With HISS, we obtain for Ge5In2Sn3Sr4Zn6 (Fmm2) (+1.5% isotropic strain within the (001) plane) a calculated band-gap energy of 0.00 eV.
Calculations on Br4CsLi2Tl (I-42m) with HSEsol yield a calculated band-gap energy of 4.45 eV.
Calculations on Co5NbV4 (P4/mmm) with r2SCAN yield a calculated band-gap energy of 0.00 eV.
Calculations on GaBP2 (P3m1) with evGW0@r2SCAN yield a calculated band-gap energy of 1.04 eV.
Calculations on Ge3Pb4Sn (Cmm2) with HSEsol yield a calculated band-gap energy of 0.00 eV.
Calculations on AgHgIS (Pmma) (+2.4% biaxial strain in (001), no Poisson relaxation) with HSE06 yield a calculated band-gap energy of 2.29 eV.
Calculations on Mo4W5 (C2/m) (-3% biaxial strain in the (001) plane, other dimensions held) with TM yield a calculated band-gap energy of 0.00 eV.
With HSE06, we obtain for B3CFeMn3 (Pm) (+2.4% isotropic strain within the (001) plane) (remark: doubtful: it relaxed to a cell whose proportions differ from the given one's by over 8%) a calculated band-gap energy of 0.00 eV.
Measurements on Sb2SeTe2 (R-3m) find a band gap of 0.34 eV (296 K, optical transmission). Calculations on tetradymite-type Sb2SeTe2 with HSE06+D3 yield a calculated band-gap energy of 0.27 eV.
With HSE06, we obtain for F6GaHgIn (P312) a calculated band-gap energy of 2.04 eV.
With PBEsol, we obtain for CdInLaSe2Te (Pm) (using the LaInZnTeSe2 cell parameters) a calculated band-gap energy of 0.91 eV.
With PBEsol, we obtain for Co4InSbSn2 (I4/mmm) (using the Ag4InSn2Sb cell parameters) a calculated band-gap energy of 0.00 eV.
With HSE06, we obtain for InNi4U (F-43m) a calculated band-gap energy of 0.00 eV.
Calculations on Zn3Sb2 (trizinc diantimonide) (C2/m) (-1.2% isotropic strain within the (010) plane) with r2SCAN yield a calculated band-gap energy of 0.00 eV.
Calculations on CdCu2Ga2S6Zn (P1) (+1.2% isotropic strain within the (001) plane) with GW (G0W0@PBE) yield a calculated band-gap energy of 0.96 eV.
With M06, we obtain for AgAuK2P2Rb2 (Pm) (+1.5% isotropic strain within the (010) plane) a calculated band-gap energy of 2.41 eV.
Experimentally, Ni3Se4 (C2/m) has a band gap of 0 eV (metallic, no gap). Calculations on wilkmanite (Ni3Se4) (C2/m) with HSE12s yield a calculated band-gap energy of 0.00 eV.
With vdW-DF2, we obtain for C4H4N8O2 (P2_1/c) (+1.2% strain applied along the [001] axis) a calculated band-gap energy of 2.26 eV.
Calculations on Au2GeSe3 (Imm2) with PBEsol yield a calculated band-gap energy of 0.00 eV.
With PBE0, we obtain for Cd3Se3Te2Zn2 (Cm) a calculated band-gap energy of 1.93 eV.
Calculations on HfS4Se2Sn2 (C2/m) with HSE06+D3 yield a calculated band-gap energy of 1.28 eV.
Calculations on Ag4Cd2GeS8Si (Pm) (-1% isotropic strain within the (001) plane) with r2SCAN yield a calculated band-gap energy of 1.29 eV.
With GW (G0W0@PBEsol), we obtain for C6H2Br2N2O (P2_12_12_1) a calculated band-gap energy of 4.08 eV.
Calculations on CrF4Li2 (C2/m) with HSE06 yield a calculated band-gap energy of 4.32 eV.